{"compound": "ruthenium diboride", "space_group": "Pmmn, No. 59", "method": "DFT-r2SCAN", "a-axis length [Å]": 2.867, "b-axis length [Å]": 4.643, "unit-cell parameter c [Å]": 4.039, "experiment": "a = 2.865, b = 4.645, c = 4.045 Å (diffraction, on the paper's own axes)"}
{"compound": "SrCa4O5", "space_group": "C2/m, No. 12", "system": "(010) face, 6.8 Å thick film", "method": "DFT-r2SCAN", "ionization potential (IP) [eV]": 3.67}
{"compound": "VMo2CrN4", "space_group": "P-6m2", "system": "(11-20) surface, 4.1 Å film", "method": "DFT-HSE06", "remark": "doubtful: it includes the strain energy of another functional's geometry", "surface energy [J m-2]": 2.78}
{"compound": "Ti5VC3", "space_group": "Cmmm, No. 65", "method": "DFT (LDA)", "density of states within about 0.4 eV of the Fermi energy [states/eV per atom]": 0.676}
{"compound": "Fr2PdSb", "space_group": "Amm2", "method": "DFT-r2SCAN", "a-axis length [Å]": 7.324, "b-axis length [Å]": 12.09, "unit-cell parameter c [Å]": 7.893, "crystallographic density Dx [g/cc]": 6.410, "mean nearest-neighbour distance [Å]": 3.123, "mean separation ⟨d⟩ between antimony and its 2 closest neighbors [Å]": 2.569}
{"compound": "Fr2CuF5", "space_group": "P4/mmm, No. 123", "system": "O_F (5-fold site), doped with 5% oxygen", "method": "DFT-r2SCAN", "remark": "doubtful: the cells may differ in a second way, such as a distortion that only some of them made, so their differences needn't come from the stated change", "density of states within about 0.4 eV of the Fermi energy [states/eV per atom]": 0.065, "electron spin polarization in an energy window around EF [%]": 39.92, "total magnetic moment per cell [Bohr magnetons]": 5, "highest spin moment of any atom [Bohr magnetons]": 1.204}
{"compound": "WMoSSe3", "space_group": "P21/m", "system": "neutral W vacancy, 24-atom cell, from the pure elements", "method": "DFT (LDA)", "remark": "doubtful: it includes the strain energy of another functional's geometry", "formation enthalpy [eV]": 4.69}
{"compound": "chalcopyrite copper indium ditelluride", "system": "Mn_Cu, 1 out of 10", "method": "SOGGA11", "remark": "doubtful: the moment doesn't fit the electron count, so bands are partly filled on this k-mesh", "total magnetic moment per cell [Bohr magnetons]": 4.677, "highest spin moment of any atom [Bohr magnetons]": 4.107}